ordered KGeCl₁.₅Br₁.₅ (space group P4̄m2, no. 115)
functional: DFT (LDA)
remark: doubtful: the gap is so narrow that the bands may be crossed or inverted
theoretical lowest direct bandgap: 0.105 eV

LiBiCl6 (space group R-3), -1% uniaxial strain along [0001]
functional: DFT-PBE
volume: 27.1 Å3/atom

ordered Hg₀.₂₅Zn₀.₇₅Ba₀.₅Ca₀.₅O₂ (space group P4/mmm, no. 123), uniaxial strain ∥ [100]: -0.8%
functional: DFT-r2SCAN
N(E) within ~0.4 eV of EF: 0.122 states/eV per atom

ordered Si₁.₅Ge₁.₅N₄ (space group Cc, no. 9), applied [001]–[010] shear of +3.6%
functional: r2SCAN+rVV10
theoretical band-gap energy: 4.06 eV

ordered Zr₀.₅Ti₀.₅WSi₂ (space group Pm, no. 6), biaxially strained by +1.5% in the (001) plane
functional: DFT-PBE
volume: 15.4 Å3/atom

2H-SiC (space group P6₃mc, no. 186), biaxially strained by +1% in the (0001) plane
functional: DFT-PBE
static dielectric constant κ: 10.7
lab value: unstrained SiC (wurtzite, P63mc): static permittivity 10 (298 K)

rutile TiO2 (space group P42/mnm), -0.5% biaxial strain in the (001) plane
functional: GFN1-xTB (tight binding)
volume: 9.2 Å3/atom
lab value: unstrained TiO2 (P42/mnm): volume 10.38 Å³/atom (diffraction)

cobalt zirconium silicide (Co₂ZrSi₆) (space group P3̄m1, no. 164), biaxially strained by +2% in the (112̄0) plane
functional: DFT-PBE
volume: 15.0 Å3/atom

K₂TeCl₃Br₃ (space group R3m, no. 160)
functional: DFT-PBEsol
ΔEf: -1.24 eV/atom

MnGeO3 (space group R3), on the lattice of MnSnO3
functional: DFT-PBE
largest local spin magnetic moment μ_spin: 4.718 Bohr magnetons
lab value: unstrained MnGeO3 (orthopyroxene (enstatite type), Pbca): ordered moment 4.04 μB (for Mn, 4.2 K, second Mn sublattice, neutron diffraction)

ordered Ca₀.₅Sr₀.₅HfO₃ (space group Pmm2, no. 25), cell parameters taken from CaSrTi₂O₆
functional: DFT-PBE
mean distance to the closest neighbouring atom: 2.056 angstrom
mean distance between the hafnium site and the 5 closest atoms: 1.961 angstrom

wurtzite CdSe (space group P6₃mc, no. 186), biaxially strained by +1.5% in the (0001) plane
functional: DFT-PBEsol
volume: 28.5 Å3/atom
lab value: unstrained CdSe (P63mc): volume 28.05 Å³/atom (diffraction)